Formula  Space group  System  Theory  Remark  Calculated min. direct gap [eV]  measured
Sn2SiGeO8  Pmmm  +1% uniaxial strain along [100]  HSE06@PBE  -  2.911  -
indium(III) phosphate  P3121, trigonal  -  HSE06@PBE  -  5.107  -
BIn3N4  Pm, monoclinic  -  PBE0  -  1.789  -
Cu2GaInO4  P2/m, monoclinic  [100] axis strained uniaxially by -2%  r2SCAN  -  1.075  -
Al3GaN4  Pm-3m, cubic  +0.75% biaxial strain parallel to (001)  GW (G₀W₀@PBEsol)  -  3.415  Al0.75Ga0.25N (alloy, wurtzite, P63mc): band gap 5.25 eV (film, 300 K, deep-UV photoluminescence)
GeS4Y2  I-4m2, tetragonal  -  LAK  -  1.746  -
rubidium tetrachloropalladate  P4/mmm, tetragonal  at the lattice parameters of Cs2PdCl4  HSE06@PBE  -  3.295  -
HfSSe  P21/m, monoclinic  -  r²SCAN+D3(BJ)  -  1.228  -
Hf3O8Zr  P-42m, tetragonal  [001] axis strained uniaxially by -1%  PBEsol  -  4.324  -
Si3Sn  R3m, rhombohedral  [0001] axis strained uniaxially by -3%  PBEsol0  -  1.441  -
AsBrCd2  -  free-standing 2D crystal, uniaxially strained in-plane by +2.4%, normal to a shortest lattice vector  r2SCAN  doubtful: the gap is so narrow that the bands may be crossed or inverted  0.065  -
CuAu-ordered AsGa2Sb  P-4m2, tetragonal  +2.4% biaxial strain in (001), no Poisson relaxation  PBE0  doubtful: the run may have ended in a false, metastable or unconverged electronic or spin state  0.379  unstrained GaAs0.5Sb0.5 (alloy, F-43m): band gap 0.81 eV
LiAlF4  R-3m  -  HSE06@PBE  -  9.044  -
BaHfO6PbZr  Pmmm, orthorhombic  [010] axis strained uniaxially by +2%  HSE06@PBE  -  4.828  -
BiNa3Se3  P213, cubic  0.5 GPa  PBE  -  1.913  -
titanium orthosilicate  F-43m, cubic  -  r2SCAN  doubtful  4.765  -
zinc silicate  I4/mmm, tetragonal  -  LDA  -  2.462  Zn2SiO4 (willemite, R-3): band gap 5.4 eV
AlGa2InO6  R3, rhombohedral  [1-100] axis strained uniaxially by +2%  PBE0@PBE  -  4.748  -
CdS4Zn3  P3m1, trigonal  -  TPSS  -  1.830  Cd0.25Zn0.75S (alloy, P63mc): band gap 3.2 eV (film, optical absorption)
Ga6KNa3  I4mm, tetragonal  +1.5% biaxial strain parallel to (001)  r2SCAN  doubtful: the gap is so narrow that the bands may be crossed or inverted  0.571  -
B-Ta2O5  C2/c  +2.25% biaxial strain in the (010) plane, other dimensions held  HSE06@PBE  -  4.961  unstrained Ta2O5 (Amm2): band gap 4.0 eV (powder, diffuse reflectance)
rutile hafnia  -  12 GPa  HSE06@PBE  -  5.910  HfO2 (phase not stated) at ambient pressure: smallest direct gap 5.9 eV
CO2  Ima2  -  revPBE+D3(BJ)  -  7.062  -
Sr2HfSnO6  Fm-3m  on the lattice of Sr2HfGeO6  r²SCAN+D3(BJ)-ATM  -  5.867  -